Compound	Space group	System	observed	Functional	Remark	Ionization potential (IP) [eV]
CdS	Pmmn	(010) surface, 6.4 Å film	CdS (P63mc): ionisation energy 7.26 eV (photoemission)	DFT (r2SCAN)	-	6.15
Pb5S3Se2	I4/mmm	(110) surface, 12.0 Å film	-	DFT-PBEsol	-	4.39
W2S3Te	Cm	two-dimensional crystal, 2 layers	-	r2SCAN+D3(BJ)	doubtful	5.92
lead zinc telluride (PbZnTe2)	R3m	two-dimensional crystal, 3 layers	-	SCAN	doubtful	5.50
(11-20)-oriented MgHg3S3Se surface	R3m	4.2 Å film	-	DFT-PBEsol	-	5.68
Sn2InSbTe5	Cmc21	two-dimensional crystal, 1 layer	-	vdW-DF-C09	-	4.65
(110)-oriented Cs2In2As2O surface	C2/m	12.1 Å film	-	DFT (LDA)	-	3.52
tin germanide (SnGe)	P21	(100) surface plane, 12.6 Å film, hydrogen-capped	-	HISS	-	5.21
indium tantalum oxide (InTaO4)	C2/m	(001) surface plane, 13.2 Å film	-	vdW-DF-cx	-	8.41
In6TeS2Se3	Cm	two-dimensional crystal, 1 layer	-	DFT (LDA)	doubtful	5.82
NbOBr2	-	Sb incorporated on the Nb sublattice (Sb_Nb) in a sheet, 1 in 8	-	hybrid DFT (HSE06)	-	6.09
(010)-oriented CsBC2F8 surface	P21/m	3.8 Å film	-	N12	-	7.19
Cs2CrF6	-	(110) film, about 13 Å thick, with H for the outermost F	-	HSE12	-	7.18
Al2BiSbO8	Cmmm	(010) surface, 9.8 Å film	-	DFT (LDA)	-	7.65
CeH2P2O6	P-3m1	two-dimensional crystal, 2 layers	-	DFT-PBEsol	-	6.64
(11-20)-oriented SrBeSbH surface	P3m1	8.4 Å film	-	DFT (LDA)	-	4.53